Calculated properties

- cesium lead zirconium fluoride CsPbZrF7 in Cmcm, no. 63: r²SCAN E_f -3.45 eV atom⁻¹
- rubidium lithium gallium bromide Rb2LiGaBr6 in Fm-3m, no. 225: HSE06 under pressure (with r2SCAN+rVV10's cells and pressures) HSE06 band gap volume deformation potential -0.43 eV, derivative of the minimum direct HSE06 bandgap with respect to ln V -0.43 eV
- vanadium cobalt boride VCo3B6 in Amm2, no. 38: r²SCAN E_f -0.31 eV atom⁻¹
- LiOCN in R3m, no. 160: r²SCAN calculated density 1.89 g/cm3, energy relative to competing phases 104 meV/atom, cohesive energy of the solid 5.28 eV atom⁻¹
- Y2Cu3Zn14 in R-3m, no spin: r²SCAN calculated density 7.48 g/cm3, cohesive energy of the solid 2.43 eV atom⁻¹, electronic DOS g(EF) 0.34 per eV per atom
- CsSnBrCl2 in P4/mmm: DD-r2SCANH with spin-orbit coupling theoretical band-gap energy 0.83 eV; vs experiment: CsSnBrCl2 (alloy, Pm-3m): band gap = 2.42 eV (diffuse reflectance)
- cesium palladium bismuth phosphide Cs2PdBiP in Ama2, no. 40: r²SCAN theoretical band-gap energy 1.01 eV
- Na2ZnSnS4 in I-4, compare: mixture: PBE against the same mixture ΔE_PBE vs. competing-phase mixture 8 meV/atom
- K2VAsO5 in Pma2, no. 28: r²SCAN theoretical band-gap energy 0.11 eV
- MgSiTe3 in C2/m, no. 12: HSE06 theoretical minimum direct band gap 1.89 eV
- CsBiS2 in P21/c: r²SCAN V/N 37.8 A^3/atom
- tolbachite (CuCl2): r2SCAN+D4 E_f -0.78 eV atom⁻¹; vs experiment: formation enthalpy = -220 kJ/mol (298 K)
- vanadium fluoride VF4 in Fdd2, no. 43: r2SCAN+U+rVV10 transport spin polarization for the optimal current direction 0.0 %, max. AM spin splitting 0.00 eV, average altermagnetic spin splitting 0.000 eV, energy by which the lowest altermagnetic ordering is favored over its best non-AM competitor -4.6 meV per magnetic atom
- yttrium copper oxide YCu3O4 in Pm-3n, no. 223: PBE E_f -1.41 eV atom⁻¹
- TlOH in P-3m1: rev-vdW-DF2 V/N 17.9 A^3/atom
- Ba2CrUO6 in Fm-3m: r²SCAN maximum on-site magnetic moment 2.41 Bohr magnetons, saturation magnetization 0.00 T, energy gain of the FM state over the most stable alternative spin configuration -2 meV per magnetic atom
- NaFeMo2O8 in C2/c: r2SCAN+U magnetic moment per atom 0.00 μB per atom
- NaOH·4H2O in Imm2, no. 44: r2SCAN+rVV10 frequency of the most intense Raman mode above 50 cm⁻¹ 2784 1/cm, scattering efficiency S of the strongest band at Raman shifts above 50 cm⁻¹ 30.0 10⁻⁹ per cm and steradian, total Raman scattering efficiency above 50 cm⁻¹ (excluding LO modes) 166.3 10⁻⁹ per cm and steradian, integrated intensity of the strongest Raman peak relative to the total above 50 cm⁻¹ (LO modes excluded) 18 %, frequency of the highest optical mode at q = 0 neglecting LO–TO splitting 3813 1/cm
- W3MoO8 in P3m1: r²SCAN shear modulus μ 114 GPa, elastic modulus (E) 291 GPa
- potassium magnesium antimonide KMgSb in P4/nmm, no. 129, gap: HSE06, wavelength: 589, thickness: 500: r2SCAN with independent particles and HSE06's gap, where absorption reaches 1 per μm photon energy at which the absorption coefficient reaches 1 μm⁻¹ 2.10 eV
- RbNa2SbS4 in I-42m, no. 121: PBE theoretical minimum direct band gap 2.30 eV
- manganese chromium oxide MnCrO4 in Cmcm, no. 63: PBE+U magnetic moment per atom 0.83 μB per atom; vs experiment: Mn0.5Cr0.5O2 (alloy, orthorhombically distorted rutile, CaCl2 type, Pnnm): saturation moment per atom = 0.107 μB
- potassium sodium nickel oxide KNaNi2O4 in P-1, no. 2: r2SCAN+U V/N 10.9 A^3/atom
- BaGe2S4 in C2, no. 5: r²SCAN V/N 26.0 A^3/atom
- rubidium lithium molybdenum oxide RbLiMoO4 in P2_13, no. 198: r²SCAN E_f -2.31 eV atom⁻¹
- rubidium titanium tantalum telluride Rb2TiTaTe6 in P2/c, no. 13: PBEsol magnetic moment per atom 0.00 μB per atom
- magnesium indium tantalum oxide Mg2InTaO6 in R3, no. 146: r²SCAN V/N 11.2 A^3/atom
- Fe-Co-Ir compound FeCoIr2 in P4mm, no. 99: r²SCAN V/N 12.8 A^3/atom
- chromium vanadium oxide CrVO4 in Cc, no. 9: r2SCAN+U magnetic moment per atom 0.50 μB per atom
- Nd-Pt-Al compound Nd3Pt4Al4 in Immm, no. 71: PBE (remark: 4f moments left out) magnetic moment per atom 0.00 μB per atom
- FrAcSiS4 in P2_12_12_1, no. 19: HSEsol V/N 29.3 A^3/atom
- lithium arsenide Li3As in P6_3/mmc, no. 194: r²SCAN theoretical band-gap energy 1.05 eV